Computed values

| Compound | Space group | System | experiment | Theory | Remark | Result |
|---|---|---|---|---|---|---|
| C14 TiMn2 | - | - | a = 4.833, c = 7.938 Å (diffraction) | BEEF-vdW | - | lattice parameter along the a axis 4.741 Å; cell parameter along the c axis 7.857 Å |
| ilmenite-type magnesium metasilicate | - | - | bulk modulus = 212 GPa (ilmenite, adiabatic) | revPBE | - | bulk modulus K 179 GPa |
| LiF | Fm-3m | - | a = 4.026 Å | revPBE | - | lattice parameter along the a axis 4.144 Å |
| alpha-NbO2 | I41/a | - | volume = 11.69 Å³/atom (diffraction) | MS2 | - | V/N 11.7 Å³ per atom |
| cubic neodymium hexaboride | No. 221 | - | volume = 10.05 Å³/atom (diffraction) | RPBE | - | V/N 10.3 Å³ per atom |
| H-phase Ti2AlC | - | - | - | DFT-LDA | without LO-TO splitting | highest-frequency Γ mode without LO–TO splitting 677 1/cm |
| monoclinic nickel diphosphide | No. 15 | - | volume = 14.50 Å³/atom (diffraction) | GGA-PBEsol | - | V/N 14.2 Å³ per atom |
| Ag2In2GeSe6 | Cc | - | band gap = 1.62 eV (100 K, optical absorption edge) | r2SCANh | - | calculated smallest direct gap 1.47 eV |
| tetragonal manganese(II,III) oxide | No. 141 | - | - | RPBE | - | C33 98.1 GPa; C44 41.1 GPa; C66 24.9 GPa |
| cubic boron nitride | - | - | highest zone-centre phonon = 1054 cm⁻¹ | revPBE | without LO-TO splitting | highest-frequency Γ mode without LO–TO splitting 1015 1/cm |
| Ba3Ho2P4S16 | Pbcn | - | volume = 24.58 Å³/atom (293 K, diffraction) | MS2 | - | V/N 25.2 Å³ per atom |
| zinc-blende indium arsenide | - | - | formation enthalpy = -58.6 kJ/mol (298 K) | SCAN | - | formation enthalpy -0.33 eV/atom |
| orthorhombic Ag2GeS3 | No. 36 | - | a = 11.788, b = 7.075, c = 6.343 Å (300 K, synchrotron powder XRD, on the paper's own axes) | revPBE+D3 | - | lattice parameter along the a axis 11.429 Å; unit-cell parameter b 7.041 Å; cell parameter along the c axis 6.397 Å |
| cubic Laves phase LaRu2 | - | - | volume = 19.05 Å³/atom (diffraction) | GGA-PBE | - | V/N 19.1 Å³ per atom |
| tetragonal yttrium nickel borocarbide | No. 139 | - | C11 = 284 GPa (300 K, time of flight), C12 = 143.9 GPa (77 K, ultrasonic phase method), C13 = 125 GPa (300 K, ultrasound) | B3LYP | - | aggregate shear modulus 70.1 GPa; E_iso 186 GPa; Poisson's ratio of a randomly oriented polycrystal 0.325; C11 272 GPa; C12 128 GPa; C13 139 GPa |
| AlB2-type scandium diboride | - | - | Young's modulus = 480 GPa (experiment quoted from Levchenko et al.) | vdW-DF-cx | - | aggregate shear modulus 200 GPa; E_iso 448 GPa; Poisson's ratio of a randomly oriented polycrystal 0.119; C11 503 GPa; C12 48.8 GPa; C13 71.6 GPa |
| Nowotny–Juza lithium zinc phosphide | - | using the r²SCAN-relaxed structure | band gap = 2.04 eV (direct) | r2SCANh | - | calculated E_gap 2.03 eV |
| monoclinic tin thiohypodiphosphate | No. 7 | - | - | optB88-vdW | - | formation enthalpy -0.41 eV/atom |
| orthorhombic ZrGeTe4 | No. 36 | - | volume = 29.04 Å³/atom (150 K, diffraction) | optB86b-vdW | - | V/N 29.5 Å³ per atom |
| defect chalcopyrite CdGa2S4 | I-4 | on the r2SCAN structure | band gap = 3.44 eV (298 K, direct; nature of gap disputed, absorption) | HISS | - | calculated E_gap 3.82 eV |
| LaVO4 | P21/c | - | - | DFT-LDA | - | formation enthalpy -3.31 eV/atom |
| monoclinic Ba6SbB3S12 | No. 14 | - | volume = 25.59 Å³/atom (293 K, diffraction) | r2SCANh | - | V/N 26.0 Å³ per atom |
| L21 Ni2MnSn | - | - | formation enthalpy = -119 kJ/mol, or -0.308 eV per atom (give or take 0.03, by high-temperature direct reaction calorimetry) | RPBE | - | formation enthalpy -0.17 eV/atom |
| tetragonal Eu2ZnGe2OS6 | No. 113 | - | - | optB88-vdW | - | V/N 22.5 Å³ per atom |
| alpha-sodium tetraborate | - | - | volume = 11.34 Å³/atom (298 K, diffraction) | r²SCAN | - | V/N 11.2 Å³ per atom |
| 2H-tin disulfide | - | structure relaxed with r2SCAN+rVV10 | refractive index = 2.16 (along c), size of the birefringence = 0.69 (CdI2 type, single crystal, at 690 nm) | r2SCAN+rVV10 with independent particles and HSE06's gap, at long wavelengths | - | refractive index (RI) 2.64; birefringence 0.122 |
| FeB-type manganese monoboride | - | - | formation enthalpy = -75.3 kJ/mol (orthorhombic, 298.15 K) | optB88-vdW | - | formation enthalpy -0.46 eV/atom |
| monoclinic Tl2Hg3S4 | No. 15 | - | - | r²SCAN | - | cohesive energy (E_c) 2.23 eV/atom |
| spinel cobalt chromite | No. 227 | - | volume = 10.34 Å³/atom (diffraction) | GGA-PBEsol | - | V/N 9.9 Å³ per atom |
| tetragonal rubidium dihydrogen phosphate | No. 122 | - | RbH2PO4 (Fdd2): volume = 13.04 Å³/atom (diffraction) | RPBE | - | V/N 14.8 Å³ per atom |
| niggliite (PtSn) | - | - | volume = 19.91 Å³/atom (diffraction) | vdW-DF3-opt2 | - | V/N 20.5 Å³ per atom |
| BaY2ZnO5 | Pnma | - | volume = 13.81 Å³/atom (diffraction) | HSE06+D3 | - | V/N 13.4 Å³ per atom |